Calculated properties

With PBEsol, we obtain for TaNO (C2/m) a calculated band gap of 2.18 eV. When it is measured, the optical gap is 2.15 eV (roughly, at an unstated temperature). Calculations on a (11-20) slab of Ga$_5$PAs$_2$Sb$_2$ (#160) (d$_{slab}$ = 8.2 Å) with PBE (remark: doubtful: it includes the strain energy of another functional's geometry) yield a surface energy of 0.41 J/m². Calculations on a (10-10) slab of wurtzite ZnSe (d$_{slab}$ = 10.5 Å) with LDA yield an electron affinity of 4.32 eV. As measured, ZnSe (F-43m) has an electron affinity of 4.09 eV (approximate value). Calculations on Cd2Hg2MgZnTe6 (C2) with MACE-MPA-0 (machine-learned potential) yield an energy of formation of -0.45 eV per atom. Calculations on the (11-20) surface of Ru2NiCu (R-3m) (5.2 Å film) with PET-OMat-S (machine-learned potential) yield a surface energy of 2.27 J/m². Calculations on PbSnMg$_2$O$_4$ (#107) with HSE06@PBE yield a calculated band gap of 1.98 eV. With PET-MAD-S 1.6 (machine-learned potential), we obtain for a (11-20) slab of Y$_2$ClF (#160) (d$_{slab}$ = 7.4 Å) a surface energy of 0.73 J/m². With PBE, we obtain for a (11-20) slab of In$_2$CS (#160) (d$_{slab}$ = 5.8 Å) a surface energy of 0.80 J/m². Calculations on a sheet of WMoSe4 (C2/m) (1 layer) with r2SCAN+D3(BJ) yield a calculated smallest direct gap of 1.597 eV. As measured, bulk WMoSe4 (alloy, P63/mmc) has a smallest direct gap of 1.56 eV (optical absorption at room temperature). Calculations on a (11-20) slab of BiGaMg$_4$ (#166) (d$_{slab}$ = 4.7 Å) with PBEsol yield an ionization potential of 3.72 eV. With PBE, we obtain for As substituting for Si (next to 4 Ir and 6 Si) in CoIr2Si6 (P-3m1) (1 in 24) a lattice constant a of 3.957 Å, a lattice constant c of 9.837 Å, a mean distance from the doped site to its 10 nearest neighbours of 2.749 Å and a change in volume per atom of 0.735 %. With PBEsol, we obtain for MgSc$_2$O$_4$ (#227) a mean electronic relative permittivity of 4.030, a long-wavelength refractive index (mean over directions) of 2.007 and a birefringence (extraordinary less ordinary index) of 0.000. With LDA, we obtain for a (110) slab of ordered PbSe$_{0.5}$Te$_{0.5}$ (#99) (d$_{slab}$ = 6.3 Å) an electron affinity of 3.79 eV. Calculations on TaHf$_3$S$_3$Se$_5$ (#6) with MS2 (remark: doubtful) yield a density of states within about 0.4 eV of the Fermi level of 0.244 states/eV per atom. With PBEsol, we obtain for ordered Si$_{0.625}$Ge$_{0.375}$ (#215) a highest zone-centre vibration of the computed cell of 466.1 cm⁻¹ and an energy of mixing from Ge and Si in the Fd-3m structure of 19.34 meV/atom. With PBE+D3(BJ), we obtain for BeGePAs (#160) a density of states within about 0.4 eV of the Fermi level of 0.089 states/eV per atom.